Calculated properties

Formula & Space group & Case & Method & Result & expt. \\
\hline
CoPtNiSi3 & Pmm2 & - & r²SCAN & cell length a 3.728 Å; lattice constant b 3.792 Å; unit-cell edge length c 5.729 Å; calculated density 8.139 g/cc; mean nearest-neighbor separation 2.320 Å; distance from silicon to the closest atom in its first coordination shell 2.241 Å & - \\
monoclinic C$_{2}$H$_{4}$N$_{2}$O$_{2}$ & P2$_{1}$/c, monoclinic & pressurized to 6 GPa & rVV10 & average volume per atom 7 Å³ per atom & C2H4N2O2 (P21/c) at ambient pressure: volume 9.30 Å³/atom (diffraction) \\
TiCo3 & Pm-3m & on the lattice of ZrCo3 & GGA-PBEsol & magnetic moment 0.7 μB/atom & - \\
monoclinic MgBeZn$_{2}$Se$_{4}$ & C2, monoclinic & - & HSE & calculated density 4.496 g/cc; mean nearest-neighbor separation 2.347 Å & - \\